DFT results

Task: estimate the revPBE result for a neutral W vacancy (next to 5 S and 1 Te) in a sheet of W3S5Te (27-atom cell) (remark: doubtful).
Answer: E<sub>vac</sub> − E<sub>CBM</sub> 4.68 eV

Q: What does revTPSS give for a two-dimensional crystal of 2H-WSSe (P6<sub>3</sub>mc, #186) (3-layer slab) (remark: doubtful)?
A: The E<sub>vac</sub> − E<sub>CBM</sub> is 3.37 eV.

Task: estimate the DFT-PBEsol result for the (11-20) surface plane of trigonal ordered Ga<sub>0.5</sub>Al<sub>0.5</sub>N (P3m1, #156) (6.3-Å-thick slab).
Answer: E<sub>vac</sub> − E<sub>CBM</sub> 3.64 eV

Q: What does DFT (LDA) give for the (11-20) surface plane of rhombohedral ordered Ga<sub>0.25</sub>Al<sub>0.75</sub>As (R3m, #160) (8.0-Å-thick slab)?
A: The E<sub>vac</sub> − E<sub>CBM</sub> is 4.45 eV.

Task: estimate the DFT-PBE result for the (010) surface plane of sinoite (disilicon dinitride oxide) (8.3-Å-thick slab).
Answer: E<sub>vac</sub> − E<sub>CBM</sub> 3.56 eV

Q: What does rev-vdW-DF2 give for a two-dimensional crystal of trigonal Ge<sub>2</sub>Bi<sub>2</sub>Se<sub>5</sub> (P-3m1, #164) (1-layer slab)?
A: The E<sub>vac</sub> − E<sub>CBM</sub> is 5.02 eV.

Q: What does optB86b-vdW give for a two-dimensional crystal of monoclinic SnPtS<sub>4</sub> (P2/m, #10) (2-layer slab)?
A: The E<sub>vac</sub> − E<sub>CBM</sub> is 5.02 eV.

Q: What does MS2 give for the (010) surface plane of orthorhombic Ga<sub>2</sub>AlP<sub>3</sub> (Imm2, #44) (5.8-Å-thick slab)?
A: The E<sub>vac</sub> − E<sub>CBM</sub> is 5.16 eV.

Task: estimate the DFT (LDA) result for a sheet of SnBiSbTe4 (R3m) (2 layers).
Answer: E<sub>vac</sub> − E<sub>CBM</sub> 4.62 eV

Q: What does DFT (LDA) give for a two-dimensional crystal of rhombohedral MoSeTe (R3m, #160) (3-layer slab) (remark: doubtful)?
A: The E<sub>vac</sub> − E<sub>CBM</sub> is 5.59 eV.

Q: What does DFT (LDA) give for the (110) surface plane of zinc-blende tantalum(IV) carbide (6.7-Å-thick slab)?
A: The E<sub>vac</sub> − E<sub>CBM</sub> is 4.44 eV.

Q: What does revPBE give for a two-dimensional crystal of monoclinic ordered WS<sub>0.5</sub>Se<sub>1.5</sub> (P2/m, #10) (1-layer slab) (remark: doubtful)?
A: The E<sub>vac</sub> − E<sub>CBM</sub> is 3.48 eV.

Task: estimate the HSE06@PBE result for the (100) surface of β-Li2SO4 (P21/c) (8.1 Å film).
Answer: E<sub>vac</sub> − E<sub>CBM</sub> 0.90 eV

Task: estimate the r²SCAN+D3(BJ) result for a sheet of HfZrTiS6 (R3) (1 layer).
Answer: E<sub>vac</sub> − E<sub>CBM</sub> 5.47 eV

Task: estimate the DFT-PBEsol result for the (100) surface plane of orthorhombic ordered HgS<sub>0.2</sub>Te<sub>0.8</sub> (Imm2, #44) (6.8-Å-thick slab).
Answer: E<sub>vac</sub> − E<sub>CBM</sub> 4.24 eV

Task: estimate the HSE06@PBE result for a sheet of alpha-GeSe (Pnma) (3 layers).
Answer: E<sub>vac</sub> − E<sub>CBM</sub> 3.43 eV
Experimentally, GeSe (Pnma) has an electron affinity of 4.27 eV (ionisation energy less the band gap).

Task: estimate the DFT-HSE06 result for the (110) surface plane of tetragonal ordered Mg<sub>0.5</sub>Zn<sub>0.5</sub>O (P4/mmm, #123) (8.6-Å-thick slab).
Answer: E<sub>vac</sub> − E<sub>CBM</sub> 2.87 eV

Q: What does DFT-PBE give for the (010) surface plane of monoclinic ordered Si<sub>0.5</sub>Ge<sub>0.5</sub> (Cm, #8) (H-capped slab of thickness 5.9 Å)?
A: The E<sub>vac</sub> − E<sub>CBM</sub> is 3.29 eV.

Task: estimate the DFT-PBE result for the (0001) surface plane of geikielite (magnesium titanium trioxide) (R-3, #148) (13.9-Å-thick slab).
Answer: E<sub>vac</sub> − E<sub>CBM</sub> 2.28 eV

Q: What does DFT-r2SCAN give for the (010) surface of Ga3P2As (Imm2) (17.5 Å film)?
A: The E<sub>vac</sub> − E<sub>CBM</sub> is 4.20 eV.

Task: estimate the DFT (LDA) result for the (100) surface plane of monoclinic Na<sub>4</sub>ZrCO<sub>6</sub> (C2, #5) (14.0-Å-thick slab).
Answer: E<sub>vac</sub> − E<sub>CBM</sub> 1.81 eV

Q: What does DFT-PBE give for a two-dimensional crystal of Sn<sub>3</sub>Te<sub>4</sub>Se<sub>2</sub>?
A: The E<sub>vac</sub> − E<sub>CBM</sub> is 5.29 eV.

Task: estimate the PBE0@PBE result for the (110) surface plane of antifluorite dirubidium selenide (Fm-3m, #225) (23.0-Å-thick slab).
Answer: E<sub>vac</sub> − E<sub>CBM</sub> 1.33 eV

Task: estimate the DFT-PBEsol result for the (110) surface plane of cubic lithium iodide (8.4-Å-thick slab).
Answer: E<sub>vac</sub> − E<sub>CBM</sub> 2.12 eV
Experimentally, LiI (Fm-3m) has an electron affinity of 1.4 eV.